DFT results

[SevenNet-0 (machine-learned potential)] K4Ta3NbO12 (Im-3m): compression modulus = 178 GPa
[r2SCAN+rVV10] BN (P-6m2) (remark: doubtful: two programs disagree under rev-vdW-DF2): orientation-averaged phonon thermal conductivity at 300 K = 243.9 W/m-K, lattice thermal conductivity perpendicular to the c axis at 300 K = 362.5 W/m-K, lattice thermal conductivity κL along c at 300 K = 6.664 W/m-K, average κL at 300 K (isotopically pure) = 306.1 W/m-K; vs measured: BN (P63/mmc): thermal conductivity = 4.8 W/(m K) (along c, 295 K, time-domain thermoreflectance); BN (cubic, F-43m): thermal conductivity = 748 W/(m K) (300 K); BN (hexagonal, P63/mmc): thermal conductivity = 400 W/(m K) (in the basal plane, 298 K, bulk, approximate)
[r2SCAN-L] AgCuAl2 (I4/mmm), constrained to the AgCuZn2 lattice: average DOS within approximately ±0.2 eV of the Fermi level = 0.369 states/eV per atom, Fermi-surface average of vF = 8.611 10⁵ m/s
[DFT-PBEsol] WRuCoPd (Pmmm): lowest Γ-point phonon frequency excluding acoustic modes (imaginary reported as negative) = 63.91 1/cm
[DFT-r2SCAN] InO (I4/mmm) (remark: without LO-TO splitting): maximum zone-center phonon frequency (no LO-TO splitting) = 527 1/cm
[DFT-PBEsol] CsKF2 (R-3m): static dielectric constant = 8.2
[DFT-r2SCAN] wurtzite ZnS (P63mc), uniaxially strained by +2.4% along [11-20]: mean strain normal to the load axis = -0.718 %
[GFN1-xTB (tight binding)] InGaN2 (Pmn21): mean atomic volume = 14.9 Å³/atom
[DFT-r2SCAN] Ga4AlNSb4 (R3m): average DOS within approximately ±0.2 eV of the Fermi level = 0.120 states/eV per atom
[DFT-r2SCAN] Co4HfNbSi4 (Cmmm), uniaxially strained by +0.8% along [100] (remark: without LO-TO splitting): maximum zone-center phonon frequency (no LO-TO splitting) = 546 1/cm
[DFT-PBEsol] Ge2N2O (Cc): average ε∞ = 4.326, static refractive index n(0) averaged over directions = 2.080; vs measured: Ge2N2O (phase not stated): refractive index = 1.8 (film, GeO2 layer nitrided by long ammonia anneal)
[DFT-r2SCAN] MnCoNiSn (F-43m), constrained to the MnCoNiAl lattice (remark: without LO-TO splitting): maximum zone-center phonon frequency (no LO-TO splitting) = 312 1/cm
[DFT-PBEsol] YCuSi (P-62m): D_calc = 5.740 g/cm³, avg. NN distance rNN = 2.669 Å, unit-cell parameter a = 6.662 Å, lattice parameter c = 4.076 Å, ⟨dNN⟩ (Cu site, 12-fold coordination) = 2.891 Å
[DFT-PBEsol] InAlP2 (R3m), biaxially strained by +3% in the (11-20) plane, cell otherwise fixed (remark: doubtful): static dielectric constant = 12.9
[DFT-PBEsol] IrAg2CuAl4 (P3m1): theoretical bandgap energy = 0.00 eV
[DFT-r2SCAN] SnSe2 (R3m): average DOS within approximately ±0.2 eV of the Fermi level = 0.249 states/eV per atom, Fermi-surface average of vF = 4.346 10⁵ m/s
[DFT-HSE06] Cd2HgZn3Te6 (P3m1): D_calc = 5.976 g/cm³, avg. NN distance rNN = 2.717 Å, unit-cell parameter a = 4.488 Å, lattice parameter c = 22.10 Å, ⟨dNN⟩ (Te site, 4-fold coordination) = 2.755 Å
[DFT-r2SCAN] In2AlGaSe6 (P1): D_calc = 4.824 g/cm³, avg. NN distance rNN = 2.416 Å, unit-cell parameter a = 6.965 Å, lattice parameter b = 6.981 Å, lattice parameter c = 7.008 Å, mean nearest-neighbour (NN) distance of gallium for a coordination number of 4 = 2.436 Å
[DFT-HSE06] BaGe2Si2 (P-3m1) (remark: doubtful: it includes the strain energy of another functional's geometry): E_f = -0.13 eV atom⁻¹
[DFT-r2SCAN] Ag7Si (Fm-3m): D_calc = 9.600 g/cm³, avg. NN distance rNN = 2.882 Å, unit-cell parameter a = 8.153 Å, ⟨dNN⟩ (Ag site, 12-fold coordination) = 2.882 Å
[DFT-PBEsol] CaZnGa (P63/mmc), external pressure of 0.5 GPa: average DOS within approximately ±0.2 eV of the Fermi level = 0.408 states/eV per atom
[DFT-PBEsol] Lu2C3N6 (R32): static dielectric constant = 8.9
[DFT-r2SCAN] Nb3W5 (Im-3m): mean atomic volume = 16.6 Å³/atom
[r2SCAN+D3(BJ)] Te3SeO8 (Pm): mean nearest-neighbour (NN) distance of selenium for a coordination number of 3 = 1.735 Å, mean nearest-neighbour (NN) distance of tellurium for a coordination number of 3 = 1.912 Å